DFT results

AsB (space group P6<sub>3</sub>/mmc, No. 194), uniaxial [11-20] strain of +3% / rev-vdW-DF2 (remark: without LO-TO splitting) / top zone-centre optical mode 797 cm^-1 [observed: unstrained AsB (zinc blende, F-43m): highest zone-centre phonon 697.7 cm⁻¹ (single crystal, Raman spectroscopy)]
NbRuCoAl (space group P4mm), +2% uniaxial strain along [001] / PBEsol (remark: without LO-TO splitting) / top zone-centre optical mode 363 cm^-1
CdSnTe<sub>2</sub> (space group C2/m, No. 12), in the SnGeTe<sub>2</sub> lattice / PBE (remark: without LO-TO splitting) / top zone-centre optical mode 115 cm^-1
zinc-blende GaN (space group F-43m), +2.4% uniaxial strain along [001] / PBE (remark: without LO-TO splitting) / top zone-centre optical mode 511 cm^-1 [observed: unstrained GaN (F-43m): highest zone-centre phonon 552 cm⁻¹]
MgCdTe2 (space group P3m1), +0.75% biaxial strain in the (0001) plane / PBEsol (remark: without LO-TO splitting) / top zone-centre optical mode 242 cm^-1
CuLi2F3 (space group I4/mmm) / PET-MAD-S 1.6 (machine-learned potential) (remark: doubtful: it relaxed to a cell whose proportions differ from the given one's by over 8%; without LO-TO splitting) / top zone-centre optical mode 470 cm^-1
hexagonal perovskite Cl<sub>3</sub>NiRb, ε<sub>biax</sub> = -2% in the (0001) plane / PET-OMat-S (machine-learned potential) (remark: without LO-TO splitting) / top zone-centre optical mode 276 cm^-1
N<sub>3</sub>Sc<sub>2</sub>Y (space group Immm, No. 71) / rev-vdW-DF2 (remark: without LO-TO splitting) / top zone-centre optical mode 544 cm^-1
ClLi<sub>2</sub>N (space group P-6m2, No. 187) / PET-MAD-S 1.6 (machine-learned potential) (remark: without LO-TO splitting) / top zone-centre optical mode 1467 cm^-1
Br<sub>2</sub>ITl<sub>3</sub> (space group P-6m2, No. 187), uniaxial [0001] strain of +1% / PBEsol (remark: without LO-TO splitting) / top zone-centre optical mode 111 cm^-1
SnSi3 (space group P3m1) / GFN1-xTB (tight binding) (remark: without LO-TO splitting) / top zone-centre optical mode 448 cm^-1
N<sub>7</sub>Sc<sub>5</sub>Y<sub>2</sub> (space group R-3m, No. 166) / PET-MAD-S 1.6 (machine-learned potential) (remark: without LO-TO splitting) / top zone-centre optical mode 634 cm^-1